compound & symmetry & functional & result & experiment \\
\hline
KTaO3 & Pm-3m & GW (G0W0@PBE) & computed band gap 3.23 eV & band gap = 3.5 eV (perovskite) \\
GeSnC2 & P-4m2 & PBEsol & computed direct gap E$_{g}$,dir 1.537 eV & - \\
NbTaMo intermetallic & #107 & PBEsol & electronic DOS in a window of about ±0.2 eV centered on the Fermi energy 0.875 states/eV per atom; mean Fermi speed 5.282 10⁵ m/s; polarization-averaged intraband plasma energy 7.244 eV; in-plane Drude plasma frequency 7.741 eV; bare c-axis plasma frequency ω$_{p}$,c 6.130 eV; ρ$_{0λ}$ averaged over transport directions 6.455 10⁻¹⁶ Ω m² & - \\
hexagonal TiB$_{2}$ & - & r2SCAN & enthalpy of formation -1.12 eV/atom & formation enthalpy = -321.9 kJ/mol, or -1.112 eV/atom (298 K, electromotive force) \\